DFT results

SCAN run on AuCu3-type ScPd3 finished: ΔE_f = -0.91 eV per atom
MACE-MPA-0 (machine-learned potential) run on Sb5Al2P2As5 (R3m) (remark: without LO-TO splitting) finished: maximum zone-center phonon frequency (no LO-TO splitting) = 362 1/cm
PBE run on PdCd3 (Pm-3m) finished: incompressibility = 83 GPa
PBE run on CuInSn2P4 (I-4) (remark: doubtful) finished: single-crystal elastic constant C44 = 47.29 GPa, Poisson's ratio (Voigt–Reuss–Hill average) = 0.259, polycrystalline longitudinal sound velocity = 4.888 km s⁻¹, transverse elastic wave velocity in the polycrystal = 2.788 km s⁻¹, Debye temperature derived from elastic moduli = 318.0 K
r2SCAN run on MoSeTe, sheet (remark: doubtful) finished: EA = 3.40 eV
PBE+U run on Gd2SnSi2 (P4/mbm) finished: highest spin magnetic moment among all atomic sites = 6.960 μB
r2SCAN run on Mo3P (I-42m) finished: electronic density of states near the Fermi level (within about 0.4 eV) = 0.662 states/eV per atom
PBE run on MnP-type VAs (Pnma), +3% biaxial strain in the (010) plane, other dimensions held finished: electronic density of states near the Fermi level (within about 0.2 eV) = 0.684 states/eV per atom, E_strained − E_unstrained = 27.72 meV per atom, mean in-plane stress σ_∥ (positive = tensile) = 8.925 GPa
HSE06@PBE run on GeP, sheet, under an in-plane biaxial strain of -1.2% finished: computed smallest direct gap = 2.410 eV
PBE run on Sr2CaHf2O7 (I4mm), at 4.5 GPa finished: electron effective mass = 0.50 m_e
PBE run on Mo2SeTe3 (P3m1), ε_biax = -1.5% in the (0001) plane finished: hole effective mass (harmonic mean over directions) = 1.800 m_e
PET-OMAD-S (machine-learned potential) run on HfWN2 (P-6m2) finished: ΔE_f = -1.00 eV per atom
EAM (force field) run on WMo (Cmmm), ε_biax = -3% in the (001) plane finished: E_strained − E_unstrained = 49.42 meV per atom, mean in-plane stress σ_∥ (positive = tensile) = -17.51 GPa
r2SCAN+rVV10 run on 2H-WSe2 (P6_3/mmc) (remark: without LO-TO splitting) finished: maximum zone-center phonon frequency (no LO-TO splitting) = 311 1/cm; vs experiment: highest zone-centre phonon 310 cm⁻¹ (resonant Raman scattering)
CHGNet 0.3.0 (machine-learned potential) run on β-Sn3N4 (P6_3/m), under uniaxial strain of +2% in the [0001] direction finished: volume per atom = 17.6 Å^3/atom
optB88-vdW run on Ba4Nb2O9 (P6_3/m), ε_biax = +1.6% in the (0001) plane finished: computed smallest direct gap = 3.615 eV
PET-OMat-S (machine-learned potential) run on chalcopyrite AgInS2, ε_biax = +3% in the (110) plane finished: E_strained − E_unstrained = 11.37 meV per atom, mean in-plane stress σ_∥ (positive = tensile) = 2.398 GPa
PW91 run on Zn4TeSe2S (P-42m) finished: single-crystal elastic constant C13 = 41.94 GPa, single-crystal elastic constant C33 = 73.98 GPa, single-crystal elastic constant C44 = 31.25 GPa, Poisson's ratio (Voigt–Reuss–Hill average) = 0.303, polycrystalline longitudinal sound velocity = 4.164 km s⁻¹, transverse elastic wave velocity in the polycrystal = 2.212 km s⁻¹
PBE run on GeSiO4 (P-42_1m) finished: volume per atom = 8.9 Å^3/atom
r2SCAN run on PdPt3SiGe3 (Pm), ε_biax = -1% in the (001) plane finished: electronic density of states near the Fermi level (within about 0.2 eV) = 0.279 states/eV per atom, E_strained − E_unstrained = 2.543 meV per atom, mean in-plane stress σ_∥ (positive = tensile) = -2.317 GPa
LDA run on MgPbSe2 (R-3m) finished: volume per atom = 24.1 Å^3/atom
HSE06@PBE run on HfGe2Si3N8 (C2) finished: computed VBM–CBM gap = 3.44 eV
PBEsol run on WNb3 (P4/mmm), +1.6% biaxial strain in the (100) plane finished: minimum optical phonon frequency ω_min at the Γ point (imaginary modes negative) = 142.6 1/cm
PBE run on ZnSiN2 (R3m), ε_biax = +1.5% in the (0001) plane finished: lattice parameter a = 3.132 Å, cell length c = 15.58 Å, density ρ = 4.573 g cm⁻³, mean nearest-neighbour (NN) spacing = 1.801 Å, minimum first-shell coordination distance d_min of Si = 1.663 Å, longest Si bond length in the first coordination shell = 1.663 Å
optB88-vdW run on CaPb2Ti3O9 (P4mm) (remark: doubtful: it includes the strain energy of another functional's geometry) finished: ΔE_f = -3.03 eV per atom
LDA run on Sn8S3Se3Te2 (Pm), in the Ge8S3Se3Te2 lattice finished: electronic density of states near the Fermi level (within about 0.4 eV) = 0.113 states/eV per atom
B3LYP run on CdHgS2 (P-4m2) finished: computed smallest direct gap = 1.431 eV
TPSS run on GeSn3O8 (P-4m2) (remark: doubtful: it includes the strain energy of another functional's geometry) finished: ΔE_f = -1.68 eV per atom
r2SCAN run on hexagonal WO3 (P6/mmm) finished: incompressibility = 195 GPa; vs experiment: WO3 (P21/c): bulk modulus 27 GPa
r2SCAN run on beta-NiAl finished: electronic density of states near the Fermi level (within about 0.2 eV) = 0.400 states/eV per atom, Fermi velocity averaged over the Fermi surface = 7.555 10⁵ m/s, Voigt–Reuss–Hill shear modulus = 84.17 GPa, Hill-averaged Young's modulus = 219.2 GPa, single-crystal elastic constant C11 = 239.4 GPa, single-crystal elastic constant C12 = 157.1 GPa; vs experiment: shear modulus 71.5 GPa (polycrystal, 295 K), Young's modulus 188 GPa (polycrystal, 298 K), C11 211.5 GPa (single crystal), C12 143 GPa (B2, single crystal, 298 K)
PBEsol+D3(BJ) run on NaI (Cmmm) (remark: doubtful: it includes the strain energy of another functional's geometry) finished: total energy with respect to the NaCl-type structure = 138.8 meV per atom
LAK run on SiGe3 (P3m1) finished: computed VBM–CBM gap = 0.75 eV